Calculated properties

* BaPbSi [Pmn2$_1$]: r2SCAN volume per atom 34.4 Å³/atom
* CuTe$_5$ [Cmcm]: r2SCAN+rVV10 volume per atom 28.6 Å³/atom
* Ba$_3$PtS$_2$ [I4/mmm]: r2SCAN volume per atom 33.0 Å³/atom
* cristobalite-type boron phosphate [I$\bar{4}$]: r2SCAN volume per atom 10.5 Å³/atom; vs lab value: volume 10.38 Å³/atom (diffraction)